Compound; Symmetry; experiment; Theory; Bulk elastic modulus [GPa]
PtCo5Pd2; P3m1; -; MACE-MPA-0 (machine-learned potential); 196
fcc platinum; -; bulk modulus 278 GPa; DFT (LDA); 321